## ZrHfCN in P4/mmm
DFT (PBEsol) results
elastic Debye temperature: 628.2 K

## TaW3S4Se4 in P3m1, No. 156, shear strain of +3.6% between the [1-100] and [11-20] directions
DFT-LDA results
density of states within about 0.4 eV of the Fermi level: 0.193 states/eV per atom

## NbMoS3Se in P3m1, No. 156, (10-10) biaxial strain, ε = +2.4%
GFN1-xTB (tight binding) results
density of states within about 0.2 eV of the Fermi level: 0.780 states/eV per atom
energy relative to the unstrained cell: 6.521 meV/atom
mean in-plane stress, positive in tension: 2.344 GPa

## B4N3P in P-6m2, No. 187
GFN1-xTB (tight binding) results
remark: doubtful: it relaxed to a cell whose proportions differ from the given one's by over 8%
bulk modulus: 119 GPa

## Mo4SeTe7 in P3m1
HSE06@PBE results
theoretical smallest direct gap: 1.152 eV

## PdNi in P-6m2, No. 187
MEAM (force field) results
volume: 13 Å³/atom

## Sn3Ge5S4Se4, sheet, in-plane εxx = εyy = +3%
GLLB-SC results
hole mass (harmonic mean over directions): 0.347 m_e

## Bi2Mn2O3Se2 in I4/mmm, No. 139, uniaxially strained by +3% along [100]
r²SCAN+rVV10 results
remark: not the ground state
net moment: 1.1 μB/atom

## HfZrTiSe6 in P3m1, No. 156
DFT (PBEsol) results
energy of formation: -1.0 eV/atom

## BaSrTi2O6 in P4/mmm, No. 123, uniaxially strained by +2.4% along [100]
DFT (PBEsol) results
hole mass (harmonic mean over directions): 1.152 m_e
energy relative to the unstrained cell: 6.176 meV/atom
uniaxial stress, positive in tension: 6.694 GPa

## GdFe4Al in P6/mmm
PBE+U results
volume: 15 Å³/atom

## AgAl3 in P4/mmm
EAM (force field) results
volume: 17 Å³/atom

## HfZrO4 in P-4m2, No. 115, (100) biaxial strain, ε = -1.2%
HSE06@PBE results
theoretical band gap: 6.2 eV

## CuIn2 in Fm-3m, on the lattice of AuIn2
LAK results
density of states within about 0.2 eV of the Fermi level: 0.387 states/eV per atom
mean Fermi velocity: 12.10 10⁵ m/s

## WO2Se in P4/mmm, No. 123
PET-OMat-S (machine-learned potential) results
remark: without LO-TO splitting
top optical phonon: 633 cm-1

## GeSc2Se2Te2 in Pmm2, No. 25, +1.5% biaxial strain in (010), no Poisson relaxation
DFT (PBE) results
mean distance to the nearest neighbour: 2.769 Å
shortest distance from Te to its first shell of neighbours: 2.815 Å
longest distance from Te to its first shell of neighbours: 3.011 Å

## Rb4CuPBr3 in P-6m2, No. 187
PET-OMat-S (machine-learned potential) results
lowest optical phonon at the zone centre (negative if imaginary): 21.38 cm⁻¹

## HgMg5Se2Te4 in P3m1, No. 156
DFT (PBEsol) results
hole mass (harmonic mean over directions): 0.311 m_e

## CdMnS2 in P3m1, No. 156
DFT-LDA results
remark: not the ground state
volume: 22 Å³/atom

## GaAl2Sb3 in I-4m2, No. 119
PBE0 results
theoretical smallest direct gap: 2.052 eV

## Fe4Co3Ni in Pmm2, No. 25, (010) biaxial strain, ε = -1%
DFT (PBEsol) results
lattice constant a: 2.450 Å
lattice constant b: 8.269 Å
lattice constant c: 4.207 Å
density: 8.938 g/cm³
mean distance to the nearest neighbour: 2.427 Å
shortest distance from Ni to its first shell of neighbours: 2.411 Å

## high quartz (SiO2), (0001) biaxial strain, ε = -2.4%
DFT (PBEsol) results
volume: 14 Å³/atom
experiment: unstrained SiO2 (P6222): volume 13.23 Å³/atom (diffraction)

## BaCaHfZrO6 in I-4, No. 82, (100) biaxial strain, ε = +1%
r2SCAN meta-GGA results
remark: doubtful
hole mass (harmonic mean over directions): 1.369 m_e

## VOF in R-3, No. 148
DFT (PBEsol) results
net moment: 0.7 μB/atom

## HfZr3O8 in Immm, No. 71
DFT (PBE) results
density: 6.183 g/cm³
mean distance to the nearest neighbour: 2.106 Å
lattice constant a: 6.914 Å
lattice constant b: 6.922 Å
lattice constant c: 13.02 Å
mean distance from the Zr site to its 6 nearest neighbours: 2.117 Å

## Cu2CoCrO4 in C2/m
r2SCAN meta-GGA results
theoretical gap between filled and empty bands at the mesh's k-points, which can be wider than the band gap (0 if under 0.1 eV): 0.00 eV

## PbZnSTe in P4/mmm, at 1 GPa
SCAN results
density of states within about 0.2 eV of the Fermi level: 0.305 states/eV per atom
mean Fermi velocity: 5.810 10⁵ m/s

## NaSn3 in Pm-3m, No. 221, uniaxially strained by +1.2% along [001]
DFT (PBEsol) results
remark: doubtful
mean Fermi velocity: 7.049 10⁵ m/s

## NaCl-type SnSe
r2SCAN meta-GGA results
longitudinal speed of sound in a polycrystal: 4.016 km/s
transverse speed of sound in a polycrystal: 2.315 km/s
elastic Debye temperature: 254.7 K
experiment: SnSe (Pnma): transverse speed of sound 1250 m/s (ultrasonic pulse echo); SnSe (phase not stated): Debye temperature 210 K (80 K); SnSe (α, Pnma): longitudinal speed of sound 2717 m/s

## HfZrMo4 in F-43m, No. 216, P = 5 GPa
MACE-MPA-0 (machine-learned potential) results
remark: without LO-TO splitting
top optical phonon: 240 cm-1

## B1 NaH, uniaxially strained by -1.2% along [001]
PBE+D3(BJ) results
lowest optical phonon at the zone centre (negative if imaginary): 551.5 cm⁻¹
mean electronic relative permittivity: 3.142
long-wavelength refractive index (mean over directions): 1.773
birefringence (extraordinary less ordinary index): -0.008
experiment: unstrained NaH (B1, Fm-3m): refractive index 1.47 (at 589 nm)

## AgNO3 in R3c, No. 161, uniaxially strained by -1% along [0001]
DFT (PBEsol) results
mean transverse strain: 0.306 %